## zinc-blende cadmium sulfide (F-43m)
HSE06 results
computed largest E_g near the Fermi energy: 2.157 eV
computed ε(lowest unoccupied) − ε(highest occupied): 2.157 eV
experiment: band gap = 2.53 eV (zincblende)

## Ba3Sc2Bi4 (C2/m)
WC results
computed largest E_g near the Fermi energy: 0.385 eV
computed ε(lowest unoccupied) − ε(highest occupied): 0.385 eV

## zinc-blende BeS (F-43m), Mn substituting for Be, 1 in 27
HLE16 results
computed largest E_g near the Fermi energy: 3.403 eV
computed ε(lowest unoccupied) − ε(highest occupied): 3.403 eV
experiment: undoped BeS (F-43m): band gap = 5.5 eV

## Sc3AlO6 (C2/m)
r2SCAN+rVV10 results
computed largest E_g near the Fermi energy: 3.704 eV
computed ε(lowest unoccupied) − ε(highest occupied): 3.704 eV

## InGaSe3 (C2/m), Al substituting for Ga, 1 in 6
TPSSh results
computed largest E_g near the Fermi energy: 1.376 eV
computed ε(lowest unoccupied) − ε(highest occupied): 1.376 eV

## HfZrTi2Se8, two-dimensional crystal
HSE06 results
computed largest E_g near the Fermi energy: 0.654 eV
computed ε(lowest unoccupied) − ε(highest occupied): 0.654 eV

## Ga2AlP3 (P-4m2), neutral antisite Al on the Ga sublattice (Al_Ga) (site 2 of 3), 48-atom host supercell
LDA results
computed largest E_g near the Fermi energy: 1.421 eV
computed ε(lowest unoccupied) − ε(highest occupied): 1.421 eV

## MoSCl3 (P-1), As substituting for S, 1 in 8
HSE06+D3(BJ) results
remark: doubtful
computed largest E_g near the Fermi energy: 1.502 eV

## BaCu2Sb2Se6 (P-1), neutral Cu vacancy (V_Cu), 33-atom host supercell
PBEsol results
computed largest E_g near the Fermi energy: 0.378 eV
computed ε(lowest unoccupied) − ε(highest occupied): 0.000 eV

## InAl4As4Sb (R3m)
HSE06 results
computed largest E_g near the Fermi energy: 1.305 eV
computed ε(lowest unoccupied) − ε(highest occupied): 1.305 eV

## Cd5Hg2S6Se (Imm2), Ga at the Cd position (Ga_Cd) (site 3 of 5), site fraction 1/10
HSE06 results
computed largest E_g near the Fermi energy: 0.650 eV
computed ε(lowest unoccupied) − ε(highest occupied): 0.000 eV

## CuRhSiS4 (Imma), Pt at the Rh position (Pt_Rh), site fraction 1/4
mBEEF results
computed largest E_g near the Fermi energy: 0.832 eV
computed ε(lowest unoccupied) − ε(highest occupied): 0.000 eV

## PbBAsO5 (P31), neutral O vacancy (site 3 of 5), 24-atom cell
PBEsol0 results
computed largest E_g near the Fermi energy: 5.397 eV
computed ε(lowest unoccupied) − ε(highest occupied): 5.397 eV

## CaGa2As2O7 (R32), S at the O position (S_O) (2-fold site), site fraction 1/21
r2SCANh results
computed largest E_g near the Fermi energy: 4.527 eV
computed ε(lowest unoccupied) − ε(highest occupied): 4.527 eV

## ThPbI5Br (Cc), Ta at the Th position (Ta_Th), site fraction 1/4
TASK results
remark: doubtful
computed largest E_g near the Fermi energy: 1.176 eV

## Rb3KAu2Sb2 (Pm), Sr at the Rb position (Sr_Rb) (site 1 of 3), site fraction 1/12
PBEsol results
computed largest E_g near the Fermi energy: 0.945 eV
computed ε(lowest unoccupied) − ε(highest occupied): 0.000 eV

## columbite-type tin dioxide
PBEsol results
computed largest E_g near the Fermi energy: 1.252 eV
computed ε(lowest unoccupied) − ε(highest occupied): 1.252 eV
experiment: SnO2 (Pbcn): band gap = 3.74 eV (film, optical transmission)

## Sr2MgPoO6 (C2/m), neutral Sr vacancy, 30-atom cell
HSE06 results
computed largest E_g near the Fermi energy: 3.361 eV
computed ε(lowest unoccupied) − ε(highest occupied): 0.000 eV
total magnetic moment per cell: 2 μ_B
largest single-site spin moment (m_max): 0.649 μ_B

## HgZn3S4 (R3m)
LDA results
computed largest E_g near the Fermi energy: 0.413 eV
computed ε(lowest unoccupied) − ε(highest occupied): 0.413 eV

## GaAl2P3 (P63mc)
HSE06 results
computed largest E_g near the Fermi energy: 2.271 eV
computed ε(lowest unoccupied) − ε(highest occupied): 2.271 eV

## rhombohedral germanium telluride, Fe at the Ge position (Fe_Ge), 6.25% Fe substitution
r2SCAN results
computed largest E_g near the Fermi energy: 0.443 eV
computed ε(lowest unoccupied) − ε(highest occupied): 0.443 eV
experiment: undoped GeTe (R3m): optical gap = 0.8 eV (crystalline, approximate absorption edge, probably Burstein-shifted above the true gap)

## CuZn2AlS4 (I-42m)
evGW0@r2SCAN results
computed largest E_g near the Fermi energy: 2.893 eV
computed ε(lowest unoccupied) − ε(highest occupied): 2.893 eV

## Sr2PbO4-type cadmium stannate, Pb at the Cd position (Pb_Cd), site fraction 1/8
HSEsol results
computed largest E_g near the Fermi energy: 1.758 eV
computed ε(lowest unoccupied) − ε(highest occupied): 1.758 eV

## manganese carbonate (P2/c), Ge at the C position (Ge_C), site fraction 1/6
HSE06 results
remark: not the ground state; doubtful: the cell isn't fully relaxed
computed largest E_g near the Fermi energy: 4.110 eV
computed ε(lowest unoccupied) − ε(highest occupied): 4.110 eV
total magnetic moment per cell: 30 μ_B
largest single-site spin moment (m_max): 4.446 μ_B